DFT (PBEsol) gives intermetallic IrAuSn4 in #123 a minimum optical phonon frequency ω_min at the Γ point (imaginary modes negative) of 62.33 cm^-1, a phonon-limited basal-plane resistivity at 300 K of 21.53 uOhm cm, a phonon-limited electrical resistivity ρ_c at 300 K of 17.12 uOhm cm, an electron-phonon coupling strength λ of 0.429 and an average distance an electron travels between collisions at 300 K of 8.706 nm.

GW (G0W0@HSE06) predicts that PbK2STe in #11 has a calculated energy band gap of 2.25 eV.

HSE06 hybrid DFT gives Al3Ga4PAs6 in #160 (uniaxial strain ∥ [0001]: +3%) a calculated minimum direct energy gap of 1.585 eV, an E_strain of 8.774 meV/atom and an axial stress under uniaxial loading (tensile positive) of 4.129 GPa.

r2SCAN meta-GGA gives KSrI3 (potassium strontium iodide) in #63 (P = 4 GPa) a mean atomic volume of 37.2 A^3/atom.

HSE06 hybrid DFT predicts that intermetallic Nb6WPt in #139 has a formation energy per atom of -0.20 eV atom⁻¹.

r²SCAN+D3(BJ) predicts that ordered NbS0.75Se1.25 in #156 (uniaxial strain ∥ [1-100]: -2.4%) has a DOS within ~0.4 eV of E_F of 0.693 states/eV per atom, an E_strain of 5.366 meV/atom and an axial stress under uniaxial loading (tensile positive) of -3.445 GPa.

r2SCAN meta-GGA predicts that Hg6S3Se2Te in #156 (in the Cd6S3Se2Te lattice) (remark: without LO-TO splitting) has a highest Γ-point phonon frequency of 272 cm^-1.

DFT (PBEsol) gives CsYTe2 (cesium yttrium telluride) in #160 a minimum optical phonon frequency ω_min at the Γ point (imaginary modes negative) of 53.67 cm^-1, an average high-frequency dielectric constant of 6.857 and an orientationally averaged refractive index in the long-wavelength limit of 2.619.

DFT (PBEsol) predicts that YHfNbO6 (yttrium hafnium niobium oxide) in #163 (remark: doubtful: two programs disagree under PBEsol) has a directionally averaged hole effective mass (harmonic mean) of 2.031 m_0.

PBEsol+D3+SOC gives ordered BeS0.5Se0.5 in #115 (P = 4.5 GPa) a calculated energy band gap of 2.13 eV.

PET-OMat-S (machine-learned potential) gives Hf2InGa in Amm2 a G_VRH of 48.85 GPa, a VRH-averaged elastic modulus E of 126.7 GPa, an isotropic Poisson ratio (VRH) of 0.297, a longitudinal sound velocity v_l (polycrystalline) of 3.923 km/s, a polycrystalline transverse sound velocity of 2.108 km/s and a Θ_D (elastic) of 256.3 K.

r²SCAN+D3(BJ) predicts that SiSe2 in #72 (P = 2 GPa) has a minimum optical phonon frequency ω_min at the Γ point (imaginary modes negative) of 71.37 cm^-1.

r2SCAN meta-GGA gives intermetallic NiIn6 in #123 a DOS within ~0.2 eV of E_F of 0.467 states/eV per atom.

r2SCAN meta-GGA gives intermetallic HfAuIn in #216 a mean atomic volume of 22.2 A^3/atom.

r2SCAN meta-GGA gives intermetallic TaPd in #129 (uniaxial strain ∥ [100]: -1.6%) a DOS within ~0.2 eV of E_F of 0.518 states/eV per atom, a mean magnitude of the group velocity on the Fermi surface of 4.695 10⁵ m/s, an E_strain of 1.437 meV/atom and an axial stress under uniaxial loading (tensile positive) of -1.815 GPa.

MGGAC predicts that Al2MgO4 spinel in #227 (uniaxial strain ∥ [111]: -4.5%) has a calculated energy band gap of 6.55 eV.

DFT (PBEsol) predicts that ScTaO4 (scandium tantalum oxide) in #13 (in the ScBiO4 lattice) (remark: without LO-TO splitting) has a highest Γ-point phonon frequency of 744 cm^-1.

DFT (PBEsol) gives SnPb2GeP4 in #82 a minimum optical phonon frequency ω_min at the Γ point (imaginary modes negative) of 36.78 cm^-1.

rVV10 gives CS2 in #15 a minimum optical phonon frequency ω_min at the Γ point (imaginary modes negative) of 62.50 cm^-1.

GFN1-xTB (tight binding) gives TiS3 (titanium sulfide) in #63 (remark: doubtful: it relaxed to a cell whose proportions differ from the given one's by over 8%) a minimum optical phonon frequency ω_min at the Γ point (imaginary modes negative) of 99.64 cm^-1.

r2SCAN meta-GGA gives ordered Mg0.25Cd0.75F2 in #71 a minimum optical phonon frequency ω_min at the Γ point (imaginary modes negative) of 28.28 cm^-1, an average high-frequency dielectric constant of 2.315 and an orientationally averaged refractive index in the long-wavelength limit of 1.521.

r2SCAN meta-GGA predicts that CsK3H4 in I4/mmm (at 1.5 GPa) (remark: without LO-TO splitting) has a highest Γ-point phonon frequency of 785 cm^-1.

PET-OMAD-S (machine-learned potential) gives YRu6P4 (yttrium ruthenium phosphide) in #187 a B_0 of 236 GPa.

DFT (PBEsol) predicts that zinc-blende HgSe in F-43m (-2% biaxial strain in the (111) plane) (remark: without LO-TO splitting) has a highest Γ-point phonon frequency of 132 cm^-1. When unstrained HgSe (F-43m) is measured, the highest zone-centre phonon is 133 cm⁻¹ (90 K, Raman scattering).